Simulation summary

Calculations on Al9RhMoW (space group P312) with MS0 yield a theoretical E_gap of 0.00 eV.

With revPBE0, we obtain for N (space group C2/c) (+1% [001] uniaxial strain) a theoretical E_gap of 10.43 eV. Measurements on N2 (Pa-3) find an optical gap of 8.5 eV (film, 6 K, VUV absorption).